{"compound": "Nb3SrO6", "space_group": "P6_322, hexagonal", "system": "double counting: following, kelvin: 600", "method": "r²SCAN+DMFT at 600 K", "magnetic ions' share of the states at the poorer edge of the gap by DMFT, taken as 0 if there is no gap or a wide band sets it [%]": 0.00}
{"compound": "corundum-type Ta2Mg4O9", "method": "HSE06", "calculated band gap [eV]": 6.03}
{"compound": "VAlZn2N4", "space_group": "Pc, monoclinic", "system": "silicon incorporated on the vanadium sublattice", "method": "r²SCAN, against HSE06's band edges", "defect's donor level, below the conduction-band bottom [eV]": 3.21, "defect's acceptor level, above the valence-band top [eV]": 0.24, "defect's deepest level, from the nearer band edge [eV]": 0.24}
{"compound": "HgMgAgTlS4", "space_group": "I-4, tetragonal", "method": "r²SCANh", "calculated band gap [eV]": 1.13}
{"compound": "W16O47(O2)", "space_group": "P1", "method": "r2SCAN", "density [g/cm³]": 7.21, "energy above competing phases [meV/atom]": 27, "cohesive energy [eV/atom]": 6.35}
{"compound": "Cs2Ge2O3", "space_group": "I213", "method": "r²SCAN+rVV10", "magnetic moment [μB/atom]": 0.00}
{"compound": "Ta2O5", "space_group": "C2/m, monoclinic", "method": "HSE06", "calculated least direct gap [eV]": 4.62, "calculated band gap with spin-orbit coupling [eV]": 3.79, "experiment": "Ta2O5 (Amm2): band gap = 4.0 eV (powder, diffuse reflectance); Ta2O5 (phase not stated): band gap = 4.0 eV (approximate)"}
{"compound": "MoTaCsSe2S2", "space_group": "Pmm2, orthorhombic", "system": "neutral selenium-site vacancy, Se-rich chemical potentials", "method": "r²SCAN+rVV10", "formation energy [eV]": 3.14}
{"compound": "Al2BiPbO5F", "space_group": "P4_2/m, tetragonal", "method": "r2SCAN", "shear modulus [GPa]": 36, "Young's modulus [GPa]": 90}
{"compound": "ordered Hf0.25Zr0.75O2", "space_group": "I-42m, tetragonal", "method": "r²SCAN, of the electrons alone, at long wavelengths", "birefringence": 0.126, "refractive index": 2.233}
{"compound": "BaSi(BO3)2", "space_group": "R-3", "method": "r²SCAN+rVV10", "formation energy [eV/atom]": -2.92}
{"compound": "Tm5RbTeS7", "space_group": "Cm, monoclinic", "system": "phosphorus incorporated on the sulfur sublattice", "method": "r²SCAN+rVV10, against HSE06's band edges", "remark": "4f levels left out", "dopant acceptor level above the valence-band top [eV]": 0.08, "defect's deepest level, from the nearer band edge [eV]": 0.08}
{"compound": "Y6Ge17", "space_group": "P-62m, hexagonal", "method": "r2SCAN", "volume [Å³/atom]": 22.4}
{"compound": "TlScW2O8", "space_group": "P2/c", "method": "r2SCAN", "magnetic moment [μB/atom]": 0.00}
{"compound": "AuCu3-type Sn3Gd", "method": "r2SCAN", "magnetic moment [μB/atom]": 0.00}
{"compound": "Al3Ir", "space_group": "P6_3/mmc, hexagonal", "method": "r2SCAN", "volume [Å³/atom]": 15.3}